DFT results

crystal, method, "minimum optical phonon frequency at q = 0 (r2SCAN, imaginary given as negative) [1/cm]", highest Γ-point phonon frequency without LO-TO splitting (r2SCAN) [1/cm], "min. cell-doubling phonon freq. (r2SCAN, imaginary as negative) [1/cm]", "wavenumber of the largest imaginary mode at the r²SCAN level (written as negative, 0 if absent) [1/cm]", ω_max (r2SCAN) [1/cm], r²SCAN mean phonon frequency [1/cm], measured
pyrochlore Hf₂Gd₂O₇, "harmonic phonons (r2SCAN, with PBEsol's Born charges)", 35, 790, 36, 0, 794, 315, "highest zone-centre phonon = 767 cm⁻¹ (powder, Raman)"